Compound	Space group	Case	Functional	Remark	Highest zone-center phonon [cm-1]	lab value
KAuBr2	P63/mmc, No. 194	-	r²SCAN	without LO-TO splitting	251	-
Sr2ZnO2Br2	C2/m, No. 12	-1% (100) biaxial strain	r²SCAN	without LO-TO splitting	692	-
Zr4C2SbS	P-6m2	-	SevenNet-0 (machine-learned potential)	without LO-TO splitting	403	-
ordered Sc0.5Ga0.25Al0.25N	P3m1, No. 156	-	GGA-PBEsol	without LO-TO splitting	740	-
SrZrPt2Zn2	P-3m1	-	HSE	without LO-TO splitting	205	-
LuFCl2	C2/c, No. 15	at 4 GPa	GGA-PBEsol	without LO-TO splitting	513	-
hexagonal-diamond Ge	-	uniaxially strained by +2% along [1-100], zero transverse strain	GGA-PBEsol	without LO-TO splitting	281	unstrained Ge (4-layer polytype, P63/mmc): highest zone-centre phonon 299 cm⁻¹ (powder, Raman)
ordered In0.25Ga0.5Al0.25Sb0.5As0.5	Cm, No. 8	uniaxially strained by -3% along [001], zero transverse strain	HSE	without LO-TO splitting	359	-
Ca2AgIn	Fm-3m	-	rev-vdW-DF2	without LO-TO splitting	184	-
Rb2NaAgTiSe4	C222, No. 21	at 2 GPa	r²SCAN+D3(BJ)-ATM	without LO-TO splitting	346	-
MgScPtCu	F-43m, No. 216	-	HISS	without LO-TO splitting	286	-
HgCd3O4	Pmmm	+3% uniaxial strain along [010]	BEEF-vdW	without LO-TO splitting	381	-
AlB3N4	P-43m, No. 215	+3% uniaxial strain parallel to [111]	GGA-PBEsol	without LO-TO splitting	1003	-
Zn4SSe2Te	Amm2	-	GGA-PBEsol	without LO-TO splitting	282	-
Sr2Ge	Fm-3m, No. 225	-	GGA-PBEsol	without LO-TO splitting	119	-
alpha-Pt2Si	-	-	GGA-PBEsol	without LO-TO splitting	341	-
MoCoAl2	P4/mmm, No. 123	-	HISS	not the ground state; doubtful; without LO-TO splitting	418	-
Ga3Al3TeSe2S3	P31m	+1% biaxial strain in the (0001) plane	HSE06+D3(BJ)	without LO-TO splitting	430	-
Mg2HgSSe2	P3m1	-	GGA-PBEsol	without LO-TO splitting	312	-
CaRu2P2	I4/mmm, No. 139	in the CaCo2P2 lattice	PET-OMat-S (machine-learned potential)	without LO-TO splitting	429	-
ZnIn2S2Se2	C2, No. 5	-	SevenNet-0 (machine-learned potential)	without LO-TO splitting	268	-
K2BeGeCl6	R3, No. 146	-	PET-OMat-S (machine-learned potential)	without LO-TO splitting	707	-
SrPdH4	Immm, No. 71	shear strain of +1.5% between the [001] and [100] directions	GGA-PBEsol	without LO-TO splitting	1922	-
ordered In0.125Ga0.875Se0.75S0.25	P3m1, No. 156	-1% uniaxial strain parallel to [11-20]	MACE-MPA-0+D3(BJ) (machine-learned potential)	without LO-TO splitting	310	-
RbSnSb	R3m	-	GGA-PBEsol	without LO-TO splitting	173	-
TiTaAl2	Cmmm, No. 65	-	GGA-PBEsol	without LO-TO splitting	337	-
CuAu-type CuInS2	-	+1.5% (110) biaxial strain	SevenNet-l3i5+D3(BJ) (machine-learned potential)	without LO-TO splitting	298	unstrained CuInS2 (I-42d): highest zone-centre phonon 328 cm⁻¹ (infrared spectroscopy)
Rh2CuTi3	Cmmm	-	GGA-PBEsol	without LO-TO splitting	263	-
CdIr2Sn2	P-3m1, No. 164	+3% (0001) biaxial strain, out-of-plane dimension fixed	r²SCAN	without LO-TO splitting	177	-
ilmenite-type NiTiO3	-	-1% uniaxial strain parallel to [0001]	HSE	not the ground state; without LO-TO splitting	725	unstrained NiTiO3 (R-3): highest zone-centre phonon 705 cm⁻¹ (powder, Raman spectroscopy)
LaNiO4	P-1, No. 2	+2% uniaxial strain parallel to [001]	GGA-PBEsol	without LO-TO splitting	893	-
ordered Sc2In0.5Ga0.5N	P-6m2, No. 187	-	PET-OMat-S (machine-learned potential)	without LO-TO splitting	452	-